Simulation summary

Formula	Space group	System	Theory	Result	experiment
GeSb2O6	R3	-	GGA-PBEsol	density 5.640 g/cm³; mean distance to the nearest neighbour 1.980 Å; lattice constant a 5.380 Å; lattice constant c 14.52 Å; mean distance from the Ge site to its 6 nearest neighbours 1.942 Å	-
SnHfO4	P2_1/c	-	GGA-PBE	density 7.882 g/cm³; mean distance to the nearest neighbour 2.086 Å; lattice constant a 5.835 Å; lattice constant b 4.842 Å; lattice constant c 5.822 Å; β of the conventional cell 112.3 °	-
delafossite CuInO2	R-3m	-	GGA-PBEsol	density 6.380 g/cm³; mean distance to the nearest neighbour 1.915 Å; lattice constant a 3.310 Å; lattice constant c 17.31 Å	a = 3.29, c = 17.39 Å (3-layer polytype, powder)
GeBi2Te4	R-3m	-	rev-vdW-DF2	density 7.542 g/cm³; mean distance to the nearest neighbour 3.044 Å; lattice constant a 4.348 Å; lattice constant c 40.38 Å; mean distance from the Te site to its 6 nearest neighbours 3.165 Å	density = 7.54 g/cm³ (hexagonal), a = 4.318, c = 41.217 Å (300 K, powder XRD)
TlCu2Br3	Cmcm	-	r²SCAN	density 5.816 g/cm³; mean distance to the nearest neighbour 2.611 Å; lattice constant a 9.928 Å; lattice constant c 5.145 Å; mean distance from the Tl site to its 8 nearest neighbours 3.476 Å	-
cubic sodium selenoantimonate	I-43m	+2.4% biaxial strain in the (001) plane	GGA-PBE	density 3.789 g/cm³; mean distance to the nearest neighbour 2.751 Å; shortest distance from Sb to its first shell of neighbours 2.523 Å; longest distance from Sb to its first shell of neighbours 2.523 Å; strain normal to the (001) plane -1.772 %	-
BaPbZr2O6	Amm2	-	GGA-PBEsol	density 7.106 g/cm³; mean distance to the nearest neighbour 2.161 Å; lattice constant a 8.317 Å; lattice constant b 5.881 Å; lattice constant c 5.952 Å; mean distance from the Zr site to its 6 nearest neighbours 2.094 Å	-
VReS4	P-6m2	-	PBE+D3(BJ)	density 6.252 g/cm³; mean distance to the nearest neighbour 2.362 Å; lattice constant a 3.132 Å; lattice constant c 11.42 Å; mean distance from the V site to its 6 nearest neighbours 2.330 Å	-
Li8WO6	R-3	-	GGA-PBEsol	density 4.372 g/cm³; mean distance to the nearest neighbour 1.913 Å; lattice constant a 5.370 Å; lattice constant c 15.30 Å; mean distance from the W site to its 6 nearest neighbours 2.061 Å	-
Ga6Se5S	Cm	-	PBE+D3(BJ)	density 4.843 g/cm³; mean distance to the nearest neighbour 2.443 Å; lattice constant a 15.98 Å; lattice constant b 3.756 Å; lattice constant c 11.74 Å; β of the conventional cell 124.7 °	-
Ga4P3As	Pm	-	r²SCAN	density 4.453 g/cm³; mean distance to the nearest neighbour 2.368 Å; lattice constant a 6.395 Å; lattice constant b 3.880 Å; lattice constant c 6.714 Å; β of the conventional cell 90.00 °	-
Fe3AuZn2	P-3m1	-	GGA-PBEsol	density 10.55 g/cm³; mean distance to the nearest neighbour 2.478 Å; lattice constant a 4.110 Å; lattice constant c 5.326 Å; mean distance from the Fe site to its 14 nearest neighbours 2.708 Å	-
Sr2HfZrO6	Fm-3m	-	GGA-PBEsol	density 6.432 g/cm³; mean distance to the nearest neighbour 2.226 Å; lattice constant a 8.236 Å; shortest distance from Zr to another atom 2.065 Å	-
TaZrS4	P2/m	-	PBE+D3(BJ)	density 5.581 g/cm³; mean distance to the nearest neighbour 2.484 Å; lattice constant a 5.731 Å; lattice constant b 3.453 Å; lattice constant c 6.020 Å; β of the conventional cell 90.23 °	-
GeSSe	P-3m1	-	PBE+D3(BJ)	density 4.886 g/cm³; mean distance to the nearest neighbour 2.495 Å; lattice constant a 3.500 Å; lattice constant c 11.77 Å; mean distance from the Ge site to its 6 nearest neighbours 2.495 Å	GeSSe (β): density = 3.6 g/cm³ (phase obtained by shock compression)
PbGe3Se2Te2	C2/m	-	GGA-PBEsol	density 6.851 g/cm³; mean distance to the nearest neighbour 2.848 Å; lattice constant a 13.79 Å; lattice constant b 4.142 Å; lattice constant c 7.225 Å; β of the conventional cell 100.1 °	-